Calculated properties

Q: What does HSE06 give for fluorine incorporated on the oxygen sublattice (F_{O}) (5-fold site) in Sr2ScNbO6 in C2/m (1 in 24)?
A: The calculated maximum bandgap in the neighbourhood of the Fermi energy is 4.420 eV and the calculated occupied-unoccupied gap is 0.000 eV.

Q: What does SOGGA give for a neutral selenium monovacancy (V_{Se}) (next to 3 Sn) in TaSn3S4Se4 in P2/m (24-atom cell)?
A: The density of electronic states g(E) within roughly 0.4 eV on either side of the Fermi level is 0.277 states/eV per atom.

Task: estimate the vdW-DF2 result for the (10-11) surface of Pt3Al2 in P63/mmc (8.8 Å film).
Answer: calculated bandgap 0.0 eV

Q: What does N12 give for Co3Al4 in C2/m?
A: The density of electronic states g(E) within roughly 0.4 eV on either side of the Fermi level is 0.695 states/eV per atom.

Task: estimate the HISS result for Cd5Se3Te2(010) in R3m (8.8 Å film) (remark: doubtful: it includes the strain energy of another functional's geometry).
Answer: surface energy 0.3 J/m2

Q: What does LAK give for In6P2As3Sb in Pmm2?
A: The calculated bandgap is 0.3 eV.

Task: estimate the MS-PBEl result for Sn2Si6C7Ge in Cm.
Answer: density of electronic states g(E) within roughly 0.4 eV on either side of the Fermi level 0.065 states/eV per atom

Q: What does r2SCAN give for CaAg2Sn2 in Fmmm?
A: The density of electronic states g(E) within roughly 0.4 eV on either side of the Fermi level is 0.350 states/eV per atom.

Q: What does vdW-DF3-opt1 give for S substituting for C in Ti3AlC2 in P63/mmc (1 in 16)?
A: The density of electronic states g(E) within roughly 0.4 eV on either side of the Fermi level is 0.356 states/eV per atom.

Task: estimate the LDA result for NaHgPS4(100) in I-4 (9.5 Å film) (remark: doubtful: the cells may differ in a second way, such as a distortion that only some of them made, so their differences needn't come from the stated change).
Answer: electron affinity χ 3.3 eV

Task: estimate the HSE06 result for an atomically thin sheet of Hf2TiS4Se2.
Answer: calculated maximum bandgap in the neighbourhood of the Fermi energy 1.117 eV and calculated occupied-unoccupied gap 1.117 eV

Task: estimate the revTPSS result for PoGa2Se4(101) in I4/m (9.7 Å film).
Answer: calculated Eg^dir 1.613 eV

Q: What does LDA give for lead incorporated on the aluminum sublattice (Pb_{Al}) in Ca3Al2P4 in C2/c (1 in 8) (remark: doubtful: it includes the strain energy of another functional's geometry)?
A: The energy of substitution is 2.9 eV.

Task: estimate the HSEsol result for D024 TiPt3(0001) in P63/mmc (15.7 Å film).
Answer: E_vac − EF 5.4 eV
In experiments on TiPt3 (Pm-3m), the work function is 5.02 eV (single crystal, (111) face, ultraviolet photoelectron spectroscopy).

Task: estimate the r2SCAN result for LaBi3In4O12 in Pm.
Answer: me* 0.99 m0

Q: What does PBEsol give for SrNiAgGe in P4/nmm?
A: The elastic tensor component C33 is 71.72 GPa, the elastic tensor component C44 is 11.67 GPa, the νH is 0.348, the isotropic aggregate VP is 3.478 km/s, the polycrystalline shear wave velocity is 1.677 km/s and the θD from the mean sound velocity is 203.0 K.

Q: What does HSE06 give for indium incorporated on the lead sublattice (In_{Pb}) in Tl2Pb2Se3 in P-1 (1 in 8) (remark: doubtful: the moment doesn't fit the electron count, so bands are partly filled on this k-mesh)?
A: The calculated maximum bandgap in the neighbourhood of the Fermi energy is 0.344 eV, the calculated occupied-unoccupied gap is 0.000 eV, the total spin magnetic moment of the cell is 0.750 μ_B and the maximum local spin moment is 0.162 μ_B.

Task: estimate the r2SCAN result for Ba substituting for K (next to 4 F and 2 H) in K2HF in P4/mmm (1 in 16) (remark: doubtful: the moment doesn't fit the electron count, so bands are partly filled on this k-mesh).
Answer: total spin magnetic moment of the cell 0.737 μ_B and maximum local spin moment 0.099 μ_B

Task: estimate the HSEsol result for the (001) surface of AgAl in P21/m (6.6 Å film) (remark: doubtful).
Answer: density of electronic states g(E) within roughly 0.2 eV on either side of the Fermi level 0.195 states/eV per atom

Q: What does r2SCAN give for a neutral Sn interstitial in Y4InSnC2 in P-6m2 (32-atom cell, from the pure elements) (remark: doubtful: a reported test of magnetic order or of stability may not show what is said of it)?
A: The energy of formation is -1.0 eV.

Q: What does r2SCAN+SOC give for the (100) surface of LaPtGa2 in Cmcm (8.7 Å film)?
A: The E_vac − EF is 3.6 eV.

Task: estimate the PBEsol result for a film, in (111) orientation, of Ir6Al2B (about 9 Å thick (on the ordered crystal's own axes), with In for the outermost Al).
Answer: E_vac − EF 5.1 eV

Q: What does PBEsol give for MnPtPd2 in P4/mmm?
A: The density of electronic states g(E) within roughly 0.4 eV on either side of the Fermi level is 1.003 states/eV per atom, the spin polarization near EF is 24.56 % and the maximum local spin moment is 3.788 μ_B.

Q: What does r2SCAN+D3(BJ)-ATM give for Sc2ZrO in Cmmm?
A: The density of electronic states g(E) within roughly 0.2 eV on either side of the Fermi level is 0.872 states/eV per atom and the Fermi-surface average of vF is 3.038 10⁵ m/s.

Task: estimate the r2SCAN result for Ba8SnGe3P8 in P1.
Answer: mixing enthalpy with respect to P21/c Ba2GeP2 and P21/c Ba2SnP2 4.397 meV atom⁻¹

Task: estimate the PBEsol+U result for B-Nb2O5 in C2/c.
Answer: calculated maximum bandgap in the neighbourhood of the Fermi energy 2.535 eV and calculated occupied-unoccupied gap 2.535 eV
Experiment gives Nb2O5 (phase not stated) a band gap of 3.4 eV (approximate).

Q: What does r2SCAN+D3(BJ) give for an atomically thin sheet of PoSbBr in P3m1 (1 layer) (remark: doubtful)?
A: The VBM depth below vacuum is 6.5 eV.

Task: estimate the r2SCAN result for a (100) film of WRh2Co (about 8 Å thick ({0001} on the underlying hexagonal axes), with Ir for the outermost Co).
Answer: net spin moment 0.3 Bohr magnetons per atom

Q: What does LDA give for SrSO3(010) in P21/m (5.3 Å film)?
A: The electron affinity χ is 2.0 eV.

Q: What does SevenNet-l3i5 (machine-learned potential) give for a neutral tungsten monovacancy (V_{W}) in WPd5Cu4 in P4/mmm (40-atom cell, from the pure elements)?
A: The energy of formation is 1.0 eV.

Q: What does HSE06 give for rhodium incorporated on the hafnium sublattice (Rh_{Hf}) in zircon-type HfSiO4 (1 in 8)?
A: The unit-cell edge length a is 6.550 Å, the c-axis length is 6.016 Å and the relative variation of the volume per atom is -0.311 %.

Task: estimate the PBEsol result for La4N2SSe2(010) in C2/m (8.0 Å film).
Answer: calculated Eg^dir 0.972 eV